Calculated properties

1. TlPF6 (thallium hexafluorophosphate) (Fm-3m): DFT-r2SCAN volume 21.8 A^3/atom; vs lab value: TlPF6 (Pa-3): volume 15.64 Å³/atom (diffraction)
2. CuNi2O3 (P3_121): DFT-r2SCAN volume 9.2 A^3/atom
3. KCuSe (P63/mmc): r²SCAN+rVV10 volume 23.5 A^3/atom; vs lab value: volume 24.06 Å³/atom (diffraction)
4. Ga2Te5 (I4/m): DFT-r2SCAN volume 32.8 A^3/atom